DFT results

Task: estimate the DFT-r2SCAN result for Y2Zr3C4 (space group P-3m1).
Answer: formation enthalpy -0.8 eV/atom

Q: What does VASP (HSE06) give for Si(111) terminated with 2/3 I and 1/3 F under −2% strain?
A: The E_vac − E_VBM is 5.50 eV.

Task: estimate the DFT-PBE result for cubic Li-Pt compound LiPt2 (space group Fd-3m).
Answer: mass per unit volume 12.83 g/cm3, E_hull (compound itself excluded from the hull) 52 meV/atom, cohesive energy (E_coh) 4.66 eV/atom and D(E_F) 0.36 per eV per atom

Q: What does DFT-r2SCAN give for Ac2Cu2In (space group P4/mbm)?
A: The V/N is 27 Å^3/atom.

Task: estimate the DFT-r2SCAN result for the (11-1) surface of monoclinic Ba-Pd-In compound Ba2Pd2In (space group C2/c).
Answer: surface energy γ 0.6 J m⁻²

Q: What does HSE06+D3 give for trigonal AgCuI2 (silver copper iodide) (space group P-3m1)?
A: The calculated minimum direct energy gap is 2.57 eV, the mass per unit volume is 6.29 g/cm3 and the E_hull (compound itself excluded from the hull) is 59 meV/atom.

Task: estimate the r²SCAN+rVV10 result for BaCuN (space group Cmcm).
Answer: V/N 21 Å^3/atom
In experiments on BaCuN (C2/c), the volume is 20.67 Å³/atom (diffraction).

Task: estimate the DFT-r2SCAN result for tetragonal BaY2BeO5 (barium yttrium beryllium oxide) (space group I4/mcm).
Answer: mass per unit volume 6.03 g/cm3, E_hull (compound itself excluded from the hull) 39 meV/atom and cohesive energy (E_coh) 6.55 eV/atom

Task: estimate the DFT-r2SCAN result for tetragonal ScBi2O4Br (space group P4/mmm).
Answer: formation enthalpy -2.1 eV/atom

Q: What does DFT-r2SCAN give for CuSe (space group P4/nmm)?
A: The formation enthalpy is -0.1 eV/atom.
Experiment gives CuSe (P63/mmc) a formation enthalpy of -39.6 kJ/mol (at 298 K, by calorimetry).

Q: What does DFT-HSE06 give for Na3Mg2SbO6 (space group C2/m)?
A: The calculated electronic band gap is 5.1 eV.

Q: What does DFT-r2SCAN give for hexagonal La-Pt-Sn compound LaPt2Sn (space group P63/mmc)?
A: The formation enthalpy is -1.0 eV/atom.

Task: estimate the DFT-r2SCAN result for Rb2ZnSi2O6 (space group C2221).
Answer: formation enthalpy -2.6 eV/atom

Q: What does vdW-DF-cx give for tetragonal WO2I2 (space group I4/mmm)?
A: The V/N is 24 Å^3/atom.

Task: estimate the DFT-r2SCAN result for tetragonal RbAlF4 (rubidium aluminum fluoride) (space group P4/mbm).
Answer: mass per unit volume 3.81 g/cm3, E_hull (compound itself excluded from the hull) -19 meV/atom and cohesive energy (E_coh) 4.95 eV/atom

Task: estimate the DFT-PBE result for the HO-Si(NH)-O-Si-SH dimer structure (ε = +0.5%).
Answer: strain and steric energy penalty 0.61 eV per dimer and ionisation energy 4.88 eV

Task: estimate the DFT-r2SCAN result for rhombohedral ZnInGaO4 (zinc indium gallium oxide) (space group R3m).
Answer: calculated electronic band gap 1.8 eV
When ZnInGaO4 (R-3m) is measured, the band gap is 3.5 eV (single crystal).

Task: estimate the r²SCAN+rVV10 result for the (0001) surface of trigonal KLiBi2O6 (potassium lithium bismuth oxide) (space group P-31m).
Answer: IE (semilocal DFT) 4.96 eV and χ (semilocal DFT) 2.76 eV

Task: estimate the rev-vdW-DF2 result for rhombohedral ordered BSe0.5S0.5 (space group R3m).
Answer: V/N 15 Å^3/atom

Q: What does RPBE give for the (001) surface of ScNi2Ge2Si (space group I4/mmm)?
A: The E_ad of H using RPBE is -0.08 eV.

Q: What does r²SCAN+rVV10 give for monoclinic Ba3S4I2 (space group C2/c)?
A: The V/N is 33 Å^3/atom.

Task: estimate the r²SCAN+rVV10 result for trigonal TlSbO3 (space group P-31c).
Answer: V/N 17 Å^3/atom
Experiment gives TlSbO3 (P6322) a volume of 17.40 Å³/atom (diffraction).

Task: estimate the DFT-r2SCAN result for hexagonal PrPd2H2 (praseodymium palladium hydride) (space group P6/mmm).
Answer: mass per unit volume 8.61 g/cm3, E_hull (compound itself excluded from the hull) 71 meV/atom and D(E_F) 0.29 per eV per atom

Task: estimate the DFT-r2SCAN result for tetragonal Nb-Pt-Au compound NbPtAu (space group P4mm).
Answer: V/N 17 Å^3/atom